AlAgRuPt (space group F-43m) by GGA-PBEsol -> D_calc 12.26 g/cm³, average nearest-neighbor distance ⟨dNN⟩ 2.667 Å, lattice parameter a 6.158 Å, average of the 12 shortest interatomic distances from the Pt site 2.804 Å
BiAgK2Cl6 (space group Fm-3m) by r²SCAN -> D_calc 3.299 g/cm³, average nearest-neighbor distance ⟨dNN⟩ 2.885 Å, lattice parameter a 10.70 Å, average of the 12 shortest interatomic distances from the K site 3.782 Å
α-Ti (space group P63/mmc) by GGA-PBEsol -> D_calc 4.766 g/cm³, average nearest-neighbor distance ⟨dNN⟩ 2.840 Å, lattice parameter a 2.896 Å, length of lattice vector c 4.592 Å, average of the 12 shortest interatomic distances from the Ti site 2.868 Å [measured: density 4.5 g/cm³ (α, hexagonal), a = 2.95, c = 4.72 Å]
LaN2 (space group Fm-3m) by r²SCAN -> D_calc 5.575 g/cm³, average nearest-neighbor distance ⟨dNN⟩ 2.527 Å, lattice parameter a 5.837 Å, average of the 4 shortest interatomic distances from the N site 2.527 Å
Co2HfSi2 (space group I4/mmm) by GGA-PBEsol -> D_calc 9.035 g/cm³, average nearest-neighbor distance ⟨dNN⟩ 2.342 Å, lattice parameter a 3.689 Å, length of lattice vector c 9.522 Å, average of the 4 shortest interatomic distances from the Co site 2.214 Å
RhPd (space group P4/mmm) by GGA-PBEsol -> D_calc 12.36 g/cm³, average nearest-neighbor distance ⟨dNN⟩ 2.705 Å, average distance between Pd and its 12 nearest neighbours 2.709 Å, average distance between Rh and its 12 nearest neighbours 2.709 Å
K4ZnAsP (space group R3m) by GGA-PBEsol -> D_calc 2.256 g/cm³, average nearest-neighbor distance ⟨dNN⟩ 2.846 Å, lattice parameter a 5.634 Å, length of lattice vector c 26.33 Å, mean nearest-neighbour distance of P 2.195 Å, mean nearest-neighbour distance of As 2.293 Å
Al2RuCo (space group P4/mmm) by GGA-PBEsol -> D_calc 7.210 g/cm³, average nearest-neighbor distance ⟨dNN⟩ 2.520 Å, average distance between Ru and its 8 nearest neighbours 2.520 Å, average distance between Co and its 8 nearest neighbours 2.520 Å
antiperovskite AlSc3C by GGA-PBEsol -> D_calc 3.230 g/cm³, average nearest-neighbor distance ⟨dNN⟩ 2.421 Å, lattice parameter a 4.471 Å, average of the 2 shortest interatomic distances from the Sc site 2.236 Å [measured: a = 4.48 Å (perovskite)]
Ca2SO (space group P4/mmm) by GGA-PBEsol -> D_calc 2.889 g/cm³, average nearest-neighbor distance ⟨dNN⟩ 2.640 Å, average distance between S and its 6 nearest neighbours 2.641 Å, average distance between O and its 6 nearest neighbours 2.641 Å
CaSr2N2 (space group I4/mmm) by r²SCAN -> D_calc 3.613 g/cm³, average nearest-neighbor distance ⟨dNN⟩ 2.456 Å, lattice parameter a 3.823 Å, length of lattice vector c 15.31 Å, average of the 2 shortest interatomic distances from the Ca site 2.297 Å
platinum by GGA-PBEsol -> D_calc 21.63 g/cm³, average nearest-neighbor distance ⟨dNN⟩ 2.767 Å, lattice parameter a 3.913 Å, average of the 12 shortest interatomic distances from the Pt site 2.767 Å [measured: density 21.4 g/cm³ (fcc, 293 K), a = 3.92 Å (fcc)]